Ge3Si3N8 [Cc], -1.5% biaxial strain in the (100) plane by DFT-PBEsol → theoretical band gap 3.42 eV
CuAu-ordered GaAlN2 [P-4m2] by HSE06@PBE → theoretical minimum vertical band gap 3.949 eV
CaNbO6PbZr [F-43m] by DFT-PBEsol → enthalpy of formation -2.67 eV atom⁻¹
KO6ScTi2 [I-42m] by PW91 → average electron effective mass 1.29 m₀
Al3As2P [Cc] by GFN1-xTB (tight binding) → atomic volume 21.5 Å^3/atom
HfTi3O8 [P2/m], -1.5% biaxial strain in the (100) plane by DFT (LDA) (remark: doubtful) → average electron effective mass 0.88 m₀
willemite-II silicon nitride [I-43d], at 12 GPa by MACE-MPA-0 (machine-learned potential) → atomic volume 9.3 Å^3/atom; vs expt.: Si3N4 (P63/m) at ambient pressure: volume = 10.39 Å³/atom (150 K, diffraction)
Cr2In2O7Tl2 [P-3m1] by PBE+U → magnetization M 0.20 μB per atom
NiAs-type titanium arsenide [P63/mmc], +0.8% biaxial strain in the (0001) plane by DFT-r2SCAN → atomic volume 17.8 Å^3/atom
HfZrSi2 [Pmc21] by DFT-PBE → atomic volume 17.5 Å^3/atom
AlAuO2 [I4mm], at 8 GPa by DFT (LDA) → atomic volume 12.8 Å^3/atom
O7SiSnY2 [Cm] by DFT-PBEsol → average electron effective mass 0.51 m₀
AuLaSn [P63mc], on the lattice of SmAuSn by DFT-PBEsol → Fermi-level density of states 0.112 states/eV per atom
AgMnO7P2 [P21] by PBE+U → unit-cell parameter a 4.837 angstrom, b 8.446 angstrom, lattice constant c 7.222 angstrom, β (conventional cell) 107.1 degrees
BaHfO6Ti2 [R32], at 9 GPa by DFT-PBEsol → (V − V0)/V0 -5.085 %
quartz (silica) [P3221] by DFT-r2SCAN → atomic volume 12.6 Å^3/atom; vs expt.: volume = 12.55 Å³/atom (diffraction)
ordered W0.75Mo0.25Se1.5Te0.5 [Pm], -0.8% biaxial strain in the (001) plane by PBE+D3(BJ) → atomic volume 20.7 Å^3/atom
Co4RuSi10 [I4/mmm] by PET-OMat-S (machine-learned potential) (remark: without LO-TO splitting) → maximum zone-center phonon frequency (no LO-TO splitting) 374 cm^-1
B2 ScRu [Pm-3m], +3% uniaxial strain along [110] by DFT-r2SCAN → atomic volume 16.4 Å^3/atom; vs expt.: unstrained ScRu (Pm-3m): volume = 16.43 Å³/atom (diffraction)
NiPtSi4V2 [Pm] by DFT (LDA) → atomic volume 13.6 Å^3/atom
CrF5Zn [C2/c] by PBE+U → atomic volume 13.4 Å^3/atom
CuIr [Cmmm] by DFT-r2SCAN → atomic volume 13.4 Å^3/atom
ordered Zr0.5Ti0.5O2 [I-4m2], -1.6% biaxial strain in the (001) plane by DFT-HSE06 → theoretical band gap 3.76 eV; vs expt.: unstrained Zr0.5Ti0.5O2 (alloy, Pbcn): band gap = 3.65 eV (diffuse reflectance at room temperature)
15R-silicon carbide [R3m], +1% biaxial strain in the (0001) plane, other dimensions held by AM05 → average electron effective mass 0.34 m₀; vs expt.: unstrained SiC (15R, R3m): electron mass = 1 m_e